Simulation summary

With PBE, we obtain for monoclinic Cu₇AgO₄ [P2/m] a mean electron effective mass of 1.67 m_e.

When Te (P3221) is measured, the C33 is 71.7 GPa (single crystal), the C44 is 32.7 GPa (trigonal, single crystal, 298 K), the Poisson's ratio is 0.33 (hexagonal), the longitudinal speed of sound is 2610 m/s, the transverse speed of sound is 1.41 km/s (polycrystal, 98% dense, ultrasonic pulse-echo) and the Debye temperature is 153 K (low temperature limit). With r2SCAN, we obtain for trigonal tellurium [P3₂21] an elastic constant C33 of 60.36 GPa, an elastic constant C44 of 24.30 GPa, a Poisson's ratio (Hill average) of 0.216, a longitudinal speed of sound in a polycrystal of 2.321 km/s, a transverse speed of sound in a polycrystal of 1.397 km/s and an elastic Debye temperature of 139.1 K.

Calculations on In3AsSb2 [P3m1] with PET-OMAD-S (machine-learned potential) yield a formation energy of -0.10 eV/atom.

As measured, WP2 (Cmc21) has a volume of 14.64 Å³/atom (diffraction). With PET-MAD-S 1.6 (machine-learned potential), we obtain for orthorhombic tungsten diphosphide a volume of 14.8 Å³/atom.